LaOH (F4̄3m, cubic) by HSE12 → calculated VBM–CBM gap 5.19 eV
AgCuS (Cmcm) by PBEsol → atomic volume 17.6 Å^3/atom [measured: volume 18.00 Å³/atom (diffraction)]
Y2AlSi2 (Immm) by PBEsol → atomic volume 19.8 Å^3/atom [measured: volume 20.17 Å³/atom (diffraction)]
BaSc₂Zn₂ (Cmmm, orthorhombic) by LDA (remark: doubtful: it includes the strain energy of another functional's geometry) → formation enthalpy -0.06 eV/atom
Rb₂ZrCl₂I₄ (C2/m, monoclinic), +1.5% biaxial strain in the (001) plane by r2SCAN → ΔE vs. the undeformed cell 1.484 meV per atom, mean in-plane normal stress in the tension-positive convention 0.390 GPa
AuInSn₂ (P4mm, tetragonal) by r2SCAN → formation enthalpy 0.06 eV/atom
Ca₂LaSc (P4mm, tetragonal) by HSE06 → shear modulus (VRH average) 15.14 GPa, VRH-averaged elastic modulus E 37.50 GPa, elastic stiffness constant C11 45.02 GPa, elastic stiffness constant C12 9.62 GPa, elastic stiffness constant C13 19.42 GPa, elastic stiffness constant C33 29.36 GPa
Ca2PI (R3m) by PET-OMAD-S (machine-learned potential) → K_0 33 GPa